Computed values

double perovskite BYNO, -0.5% biaxial strain parallel to (111)
functional: r²SCAN
remark: without LO-TO splitting
highest phonon wavenumber at q = 0 (without LO–TO splitting): 814 cm⁻¹
observed: unstrained Ba2YNbO6 (Fm-3m): highest zone-centre phonon 806 cm⁻¹ (powder, Raman)

Tc2Al in I4/mmm, -2.25% uniaxial strain along [001]
functional: optB88-vdW
remark: without LO-TO splitting
highest phonon wavenumber at q = 0 (without LO–TO splitting): 333 cm⁻¹

Sn$_{3}$GeSi$_{2}$N$_{8}$ in No. 44
functional: PET-OMAD-S (machine-learned potential)
remark: without LO-TO splitting
highest phonon wavenumber at q = 0 (without LO–TO splitting): 849 cm⁻¹

InBSb$_{2}$ in No. 115, (001) in-plane biaxial strain of +2%, no out-of-plane cell relaxation
functional: PBE
remark: without LO-TO splitting
highest phonon wavenumber at q = 0 (without LO–TO splitting): 451 cm⁻¹